Simulation summary

With GGA-PBEsol, we obtain for ordered Ba0.5Sr0.5HfO3 (space group P4/mmm, no. 123) (under biaxial strain of +1.5% in the (001) plane) a calculated E_g^dir of 3.731 eV.
With PBE0, we obtain for Ga4Al2NAs5 (space group P3m1, no. 156) a calculated E_g^dir of 0.634 eV.
With GGA-PBE, we obtain for CoCu3Al6 (space group P3m1, no. 156) an atomic volume of 14.6 Å³/atom.
Calculations on Pb2RuSnO6 (space group I4/m) with RPBE (remark: doubtful: it includes the strain energy of another functional's geometry) yield a ΔH_f of -0.92 eV per atom.
Calculations on YTaBr7Cl (space group P1, no. 1) (under biaxial strain of +2.4% in the (100) plane) with PBE+D3(BJ) (remark: doubtful) yield a hole effective mass m_h* harmonically averaged over directions of 1.617 m0.
With GGA-PBE, we obtain for paraelectric LiNbO3 (external pressure of 10 GPa) (remark: doubtful) a hole effective mass m_h* harmonically averaged over directions of 0.828 m0.
With HSE, we obtain for ordered Zr0.5Ti0.5S2 (space group P-3m1, no. 164) (remark: doubtful: the step to a band edge, which was taken from another method's bands, may not hold here) a calculated E_g^dir of 1.051 eV.
With GGA-PBEsol, we obtain for GeSb2Te4 (space group R-3m, no. 166) a unit-cell parameter a of 4.247 Å, a lattice parameter c of 38.83 Å, a volumetric mass density of 6.790 g/cm³, a mean nearest-neighbour distance of 2.982 Å, a minimum distance from Sb to its nearest neighbors of 3.018 Å and a maximum distance from Sb to its first-shell neighbors of 3.135 Å. In the lab, it shows a = 4.25, c = 41 Å (trigonal) and a density of 6.467 g/cm³ (stable, layered, calculated from lattice parameters).
Calculations on a two-dimensional crystal of Sc2SeTe2 with optB88-vdW yield a calculated E_g^dir of 1.132 eV.
With GGA-PBEsol, we obtain for RbGaH4 (space group I-4m2, no. 119) (+3% shear deformation between [001] and [110]) a m_e* of 0.38 m0.
Calculations on Fe2CoGa (space group Fm-3m) with revTPSS yield a calculated energy gap of 0.00 eV.
With GGA-PBE, we obtain for NiSi2 (space group I4/mmm) an electronic DOS g(E_F) of 0.555 states/eV per atom, an average band velocity magnitude at E_F of 6.328 10⁵ m/s and an energy difference ΔE with respect to the fluorite structure of 365.1 meV atom⁻¹.
Calculations on Ba2SiVS6 (space group P-3m1, no. 164) with MACE-MPA-0 (machine-learned potential) yield a ΔH_f of -1.23 eV per atom.
With r²SCAN, we obtain for NiSe (space group P42/mmc, no. 131) (+1.5% strain applied along the [001] axis) (remark: without LO-TO splitting) an ω_max(Γ) of 312 cm⁻¹.
With PBE+D3, we obtain for ZnTe (space group F-43m) (+2.25% biaxial strain in the (001) plane) an atomic volume of 29.8 Å³/atom. In the lab, unstrained ZnTe (F-43m) shows a volume of 28.22 Å³/atom (diffraction).
Calculations on Si2CGe (space group P-4m2, no. 115) with WC yield a DOS near E_F (about ±0.2 eV) of 0.204 states/eV per atom.
Calculations on Ge (space group P43212) with r²SCAN yield an atomic volume of 21.0 Å³/atom. In the lab, Ge (P43212) shows a volume of 20.45 Å³/atom (diffraction).
Calculations on MnB2 (space group P6/mmm) with WC (remark: not the ground state) yield a DOS near E_F (about ±0.2 eV) of 0.331 states/eV per atom, an average band velocity magnitude at E_F of 4.650 10⁵ m/s, a spin polarization near the Fermi level of -0.53 % and a highest spin moment of any atom of 1.749 μ_B. In the lab, MnB2 (P6/mmm) shows an ordered moment of 2.6 μB (for Mn, 77 K).
Calculations on MnBC (space group P-6m2, no. 187) with PET-OMat-S (machine-learned potential) yield an atomic volume of 8.4 Å³/atom.
Calculations on antiperovskite Ti3AlN (-3% strain applied along the [110] axis) with GGA-PBE (remark: without LO-TO splitting) yield an ω_max(Γ) of 666 cm⁻¹.
With PET-MAD-S 1.6 (machine-learned potential), we obtain for CuInS2 (space group C2/m) a ΔH_f of -0.49 eV per atom. Measurements on CuInS2 (I-42d) find a formation enthalpy of -222 kJ/mol (give or take 0.034, from 902 to 1,110 K, by Knudsen-cell mass spectrometry).
Calculations on Zr3NiGe3 (space group C2/m, no. 12) with GGA-PBE yield a highest spin moment of any atom of 0.000 μ_B.
Calculations on LaScBr4Cl2 (space group Pm, no. 6) with SCAN yield a m_e* of 1.96 m0.
With HSE06@PBE, we obtain for antimonselite (Sb2Se3) (-2.25% (100) biaxial strain, out-of-plane dimension fixed) a calculated E_g^dir of 1.313 eV. As measured, unstrained Sb2Se3 (orthorhombic, Pnma) has a smallest direct gap of 1.17 eV (298 K).
With PET-OMat-S (machine-learned potential), we obtain for GeSi2 (space group C2/m, no. 12) an atomic volume of 21.4 Å³/atom.
With MACE-MPA-0 (machine-learned potential), we obtain for pyrophanite (MnTiO3) (+1% strain applied along the [0001] axis) an E_strain of 0.679 meV atom⁻¹ and a tension-positive uniaxial stress of 1.917 GPa.
With r2SCAN+rVV10, we obtain for WMoS2Te2 (space group P-6m2) a VRH shear modulus G of 33.02 GPa, an aggregate Young's modulus Y (VRH) of 81.09 GPa, an elastic stiffness constant C11 of 165.1 GPa, an elastic stiffness constant C12 of 54.84 GPa, an elastic stiffness constant C13 of 12.14 GPa and an elastic stiffness constant C33 of 50.14 GPa.
Calculations on SnSiO4 (space group Cmmm) (-2% biaxial strain in the (001) plane) with SevenNet-l3i5 (machine-learned potential) yield an E_strain of 8.713 meV atom⁻¹ and a direction-averaged in-plane stress σ_ip (positive for tension) of -6.805 GPa.
With GGA-PBE, we obtain for auricupride (AuCu3) (under biaxial strain of -0.8% in the (001) plane) (remark: doubtful) an average band velocity magnitude at E_F of 8.294 10⁵ m/s.
Calculations on ordered Sn0.5Ge0.5Se (space group Pmc21, no. 26) (+1.5% (001) biaxial strain, out-of-plane dimension fixed) with GW (G0W0 from PBEsol) yield a calculated energy gap of 0.97 eV.
Calculations on ordered Mg0.6Zn0.4O (space group R-3m, no. 166) with GGA-PBE (remark: without LO-TO splitting) yield an ω_max(Γ) of 627 cm⁻¹.
With GGA-PBEsol, we obtain for TiSiO4 (space group F-43m, no. 216) a unit-cell parameter a of 7.908 Å, a volumetric mass density of 1.880 g/cm³ and a mean nearest-neighbour distance of 1.655 Å.